Computed values

DD-r2SCANH run on tetragonal RbCaH2F (P4/mmm, tetragonal), barium substitutional on rubidium (Ba(Rb)), 1 in 6 finished: calculated largest gap near E_F = 4.588 eV, calculated highest occupied to lowest unoccupied eigenvalue gap = 0.000 eV
PBEsol run on monoclinic ordered Sc0.4Ga0.4Al0.2N (C2/m, monoclinic), neutral aluminum on the scandium site (Al(Sc)), 30-atom cell finished: calculated largest gap near E_F = 1.789 eV, calculated highest occupied to lowest unoccupied eigenvalue gap = 1.789 eV
r2SCAN+rVV10 run on trigonal ordered Sc0.5In0.125Ga0.375N (P3m1, trigonal), neutral nitrogen vacancy (V(N)) (site 3 of 8), 48-atom cell (remark: doubtful: the moment doesn't fit the electron count, so bands are partly filled on this k-mesh) finished: calculated largest gap near E_F = 1.073 eV, calculated highest occupied to lowest unoccupied eigenvalue gap = 0.000 eV
LDA run on tetragonal SrGaAlS4 (P4/nbm, tetragonal) finished: calculated largest gap near E_F = 2.462 eV, calculated highest occupied to lowest unoccupied eigenvalue gap = 2.462 eV
HSE06 run on GaAlBAs3 (Pm), In substituting for Ga (site 1 of 2), 1 in 4 finished: calculated largest gap near E_F = 1.122 eV, calculated highest occupied to lowest unoccupied eigenvalue gap = 1.122 eV
PBEsol run on rhombohedral Hf2PtNiSi2 (R3m, rhombohedral) finished: calculated largest gap near E_F = 0.844 eV, calculated highest occupied to lowest unoccupied eigenvalue gap = 0.844 eV
HSE06 run on AlN (Fm-3m), Se substituting for Al, 1 in 27 finished: calculated largest gap near E_F = 3.426 eV, calculated highest occupied to lowest unoccupied eigenvalue gap = 0.000 eV, net magnetic moment of the simulation cell (spin only) = 1 Bohr magnetons, highest spin moment of any atom = 0.426 Bohr magnetons [observed: undoped AlN (P63mc): band gap 5.9 eV]
HSE06 run on orthorhombic ordered In0.625Al0.375Sb (Amm2, orthorhombic), selenium substitutional on antimony (Se(Sb)) (site 4 of 6), 1 in 16 finished: calculated largest gap near E_F = 0.588 eV, calculated highest occupied to lowest unoccupied eigenvalue gap = 0.000 eV
HSE06 run on CsMnCl3 (Pm-3m) finished: calculated largest gap near E_F = 5.484 eV, calculated highest occupied to lowest unoccupied eigenvalue gap = 5.484 eV, highest spin moment of any atom = 4.555 Bohr magnetons
HSE06 run on hexagonal RbScSe2O6 (P6_3mc, hexagonal), sulfur substitutional on oxygen (S(O)) (4-fold site), 1 in 24 finished: calculated largest gap near E_F = 4.487 eV, calculated highest occupied to lowest unoccupied eigenvalue gap = 4.487 eV [observed: undoped RbScSe2O6 (P63mc): optical gap 4.9 eV (298 K, UV-vis diffuse reflectance)]
HSE06 run on rhombohedral LiLa2FeO6 (R-3, rhombohedral), lutetium substitutional on lanthanum (Lu(La)), 25% Lu (remark: not the ground state) finished: calculated largest gap near E_F = 2.640 eV, calculated highest occupied to lowest unoccupied eigenvalue gap = 2.640 eV, net magnetic moment of the simulation cell (spin only) = 6 Bohr magnetons, highest spin moment of any atom = 2.723 Bohr magnetons
SOGGA run on hexagonal K6CdTe4 (P6_3mc, hexagonal), neutral potassium vacancy (V(K)) (9-fold site), 44-atom cell finished: calculated largest gap near E_F = 1.645 eV, calculated highest occupied to lowest unoccupied eigenvalue gap = 0.000 eV [observed: undoped K6CdTe4 (P63mc): band gap 2.51 eV (powder, optical)]
HSE06 run on monoclinic Ga2Al4N3P3 (Cm, monoclinic), neutral phosphorus on the gallium site (P(Ga)) (4-fold site), 24-atom cell finished: calculated largest gap near E_F = 0.862 eV, calculated highest occupied to lowest unoccupied eigenvalue gap = 0.862 eV
evGW@r2SCAN run on triclinic InGa6P3As4 (P1, triclinic) finished: calculated largest gap near E_F = 1.518 eV, calculated highest occupied to lowest unoccupied eigenvalue gap = 1.518 eV
PBEsol run on monoclinic ordered Cd0.5Hg0.25Zn0.25S (Pm, monoclinic) finished: calculated largest gap near E_F = 0.726 eV, calculated highest occupied to lowest unoccupied eigenvalue gap = 0.726 eV
HSE06 run on SiO2 (I-42d), Ga substituting for Si, 1 in 16 finished: calculated largest gap near E_F = 6.692 eV, calculated highest occupied to lowest unoccupied eigenvalue gap = 0.337 eV, net magnetic moment of the simulation cell (spin only) = 1 Bohr magnetons, highest spin moment of any atom = 0.160 Bohr magnetons [observed: undoped SiO2 (phase not stated): band gap 9.0 eV (indirect)]
AM05 run on rhombohedral B4PAs2Sb (R3m, rhombohedral) finished: calculated largest gap near E_F = 0.506 eV, calculated highest occupied to lowest unoccupied eigenvalue gap = 0.506 eV
DD-RSH-CAM run on monoclinic Sr2HgO2Br2 (C2/m, monoclinic) finished: calculated largest gap near E_F = 5.834 eV, calculated highest occupied to lowest unoccupied eigenvalue gap = 5.834 eV
TASK run on Hf3S2SeTe3, neutral selenium on the tellurium site (Se(Te)) in a sheet, 36-atom cell finished: calculated largest gap near E_F = 0.837 eV, calculated highest occupied to lowest unoccupied eigenvalue gap = 0.837 eV
r²SCAN run on triclinic CsHSe (P-1, triclinic), neutral selenium vacancy (V(Se)), 36-atom cell finished: calculated largest gap near E_F = 2.768 eV, calculated highest occupied to lowest unoccupied eigenvalue gap = 2.768 eV
HSE06+D3(BJ) run on monoclinic InRhF6 (C2/m, monoclinic), neutral fluorine vacancy (V(F)) (site 1 of 2), 32-atom cell finished: calculated largest gap near E_F = 2.888 eV, calculated highest occupied to lowest unoccupied eigenvalue gap = 2.888 eV, net magnetic moment of the simulation cell (spin only) = 1 Bohr magnetons, highest spin moment of any atom = 0.681 Bohr magnetons
evGW@r2SCAN run on monoclinic CaGa4O7 (C2/c, monoclinic), selenium substitutional on oxygen (Se(O)) (site 1 of 4), 1 in 14 finished: calculated largest gap near E_F = 3.776 eV, calculated highest occupied to lowest unoccupied eigenvalue gap = 3.776 eV
r²SCAN run on triclinic Mg2Cd2Zn4AsTe7 (P1, triclinic), close pair (remark: doubtful: the moment doesn't fit the electron count, so bands are partly filled on this k-mesh) finished: calculated largest gap near E_F = 1.649 eV, calculated highest occupied to lowest unoccupied eigenvalue gap = 0.000 eV
evGW0@r2SCAN run on β-TeO3, tungsten substitutional on tellurium (W(Te)), 1 in 8 finished: calculated largest gap near E_F = 3.938 eV, calculated highest occupied to lowest unoccupied eigenvalue gap = 3.938 eV [observed: undoped TeO3 (VF3-type rhombohedral (phase I, beta-TeO3), R-3c): band gap 3.25 eV (powder)]